First-principles data

| Formula | Space group | Case | Theory | Remark | Result | measured |
|---|---|---|---|---|---|---|
| K2CdBr2Cl2 | C2/m | - | vdW-DF2 | - | calculated band gap 2.73 eV | - |
| MgLuAu2Zn2 | P-3m1 | - | PET-OMat-S (machine-learned potential) | - | formation enthalpy -0.56 eV per atom | - |
| SiSSe | C2/m | at 4 GPa | r²SCAN+D3(BJ) | - | average volume per atom 22.1 Å^3/atom | - |
| H4SnAs2F2 | C2/m | - | r²SCAN+D3(BJ) | - | wavenumber of the lowest-lying optical phonon at the Brillouin zone centre (negative if imaginary) 45.44 cm^-1 | - |
| ordered Mg0.2Zn0.8Se | R3m | - | r2SCAN | - | formation enthalpy -0.96 eV per atom | - |
| FeCu2Ga4 | I4/mmm | on the lattice of FeCu2Al4 | LDA | - | magnetization M 0.10 μ_B/atom | - |
| CdPb2S3 | Immm | -1.6% biaxial strain in the (001) plane | r2SCAN | - | length of lattice vector a 3.990 Å; b 5.800 Å; unit cell dimension c 12.48 Å; crystal density 7.165 g cm⁻³; mean nearest-neighbour distance 2.797 Å; smallest first-neighbour distance of sulfur 2.717 Å | - |
| RaMgSbH | P3m1 | - | PBEsol | - | static dielectric constant 15.1 | - |
| Zr5Hg | P4/mmm | - | PBEsol | - | average volume per atom 21.8 Å^3/atom | - |
| ordered Ga0.2Sc0.6In0.2N | Imm2 | - | PBEsol | - | wavenumber of the lowest-lying optical phonon at the Brillouin zone centre (negative if imaginary) 25.21 cm^-1 | - |
| Ba3Lu4O9 | R32 | +5.4% shear strain between [11-20] and [1-100] | DSH | - | calculated band gap 6.01 eV | unstrained Ba3Lu4O9 (R3): band gap = 5.64 eV (powder, diffuse reflectance) |
| Zr2CuAl2 | P4/mbm | - | PET-OMat-S (machine-learned potential) | without LO-TO splitting | ω_max(Γ) 385 cm^-1 | - |
| lanthanum chromium oxide | R-3c | - | PBEsol+DMFT | not the ground state | largest local d moment surviving at long times in the paramagnet 2.869 μB; highest instantaneous on-site magnetic moment of the d electrons 3.020 μB | - |
| Mg2PbSiBi4 | I-4 | - | PET-OMat-S (machine-learned potential) | - | wavenumber of the lowest-lying optical phonon at the Brillouin zone centre (negative if imaginary) 20.71 cm^-1 | - |
| FeCuN | P4/nmm | at 12 GPa | r²SCAN+SOC | - | density of states N(E) averaged over approximately E_F ± 0.2 eV 0.509 states/eV per atom; largest local spin magnetic moment μ_spin 3.082 μB; largest single-atom μ_orb (magnitude) 0.023 μB | - |
| HfTi2Mo | Immm | - | MACE-MPA-0 (machine-learned potential) | - | average volume per atom 18.0 Å^3/atom | - |
| Lu4PdPt3P4 | Fmm2 | - | HSE06 | - | average volume per atom 18.2 Å^3/atom | - |
| Be4Si3CN8 | C2 | - | r2SCAN | - | average distance between C and its 2 nearest neighbours 1.540 Å; average distance between Si and its 2 nearest neighbours 1.707 Å | - |
| Ti4Rh3Au5 | C2/m | - | r²SCAN+rVV10 | - | formation enthalpy -0.46 eV per atom | - |
| Cu2HgPbS4 | I-42m | at 4 GPa | r2SCAN | - | wavenumber of the lowest-lying optical phonon at the Brillouin zone centre (negative if imaginary) 39.37 cm^-1 | - |
| AgZnInS3 | Cm | - | r2SCAN | - | average volume per atom 22.8 Å^3/atom | - |
| dimanganese boride | I4/mcm | - | CHGNet 0.3.0 (machine-learned potential) | without LO-TO splitting | ω_max(Γ) 461 cm^-1 | - |
| Ba2FeO2F2 | I4/mmm | on the lattice of Sr2FeO2F2 | HSE03 | without LO-TO splitting | ω_max(Γ) 464 cm^-1 | - |
| MoRh5 | P-62m | on the lattice of MoPd5 | r2SCAN | - | ρλ figure of merit for c-axis transport 5.203 10⁻¹⁶ Ω m² | - |